{"compound": "Zr6CN3", "space_group": "C2", "method": "HSE06 hybrid DFT", "volume [Å³/atom]": 14.7}
{"compound": "cubic Rb₂MnHgCl₆", "space_group": "Fm3̄m", "method": "r2SCAN meta-GGA", "remark": "not the ground state", "volume [Å³/atom]": 27.5}
{"compound": "monoclinic YSc₅C₂", "space_group": "C2/m", "method": "r2SCAN+SOC", "volume [Å³/atom]": 20.5}
{"compound": "monoclinic ordered In₀.₅Ga₀.₅S", "space_group": "C2/c", "method": "PET-OMAD-S (machine-learned potential)", "volume [Å³/atom]": 23.2}
{"compound": "tetragonal Cu₂AgAl₃", "space_group": "P4/mmm", "method": "r2SCAN meta-GGA", "volume [Å³/atom]": 14.2}
{"compound": "BaIn2O4", "space_group": "R-3m", "method": "MACE-MPA-0 (machine-learned potential)", "volume [Å³/atom]": 17.8, "measured": "BaIn2O4 (P21/c): volume 14.68 Å³/atom (diffraction)"}
{"compound": "rhombohedral In₄AlN₂As₃", "space_group": "R3m", "method": "r2SCAN+rVV10", "volume [Å³/atom]": 21.5}
{"compound": "orthorhombic LaNi₂SbC", "space_group": "Cmcm", "method": "HSE03", "volume [Å³/atom]": 16.8}
{"compound": "PbFCl-type BaFCl", "method": "SevenNet-l3i5 (machine-learned potential)", "volume [Å³/atom]": 24.3, "measured": "volume 23.56 Å³/atom (diffraction)"}
{"compound": "tetragonal ordered Sr₀.₅Ca₀.₅B₂C₂", "space_group": "I422", "method": "DFT (PBEsol)", "volume [Å³/atom]": 11.0}
{"compound": "rhombohedral Ni₂Sn₃", "space_group": "R3̄c", "method": "DFT-LDA", "volume [Å³/atom]": 18.6}
{"compound": "orthorhombic SrPdNiGa₅", "space_group": "Imm2", "method": "DFT (PBEsol)", "volume [Å³/atom]": 17.7}
{"compound": "tetragonal Ta₃Ru₄Al", "space_group": "P4/mmm", "method": "DFT (PBEsol)", "volume [Å³/atom]": 15.0}
{"compound": "tetragonal Rh₂NiAl₃", "space_group": "P4/mmm", "method": "r2SCAN meta-GGA", "volume [Å³/atom]": 12.7}
{"compound": "Nb2RhAl3", "space_group": "P63/mmc", "method": "PET-MAD-S 1.6 (machine-learned potential)", "volume [Å³/atom]": 15.4}
{"compound": "monoclinic Cr₂Ir₂C", "space_group": "C2/m", "method": "SevenNet-l3i5 (machine-learned potential)", "volume [Å³/atom]": 11.6}